Simulation summary

| Crystal | Space group | Method | Theoretical VBM–CBM gap [eV] | measured |
|---|---|---|---|---|
| MgMoO4 | Pna21 | r²SCAN+U | 4.36 | MgMoO4 (C2/m): optical gap = 4.97 eV (the energy at which the edge's Urbach tails converge, from 100 to 500 K, by optical absorption, on a single crystal) |
| NiO3Pt | R3c | HSE06 | 2.62 | - |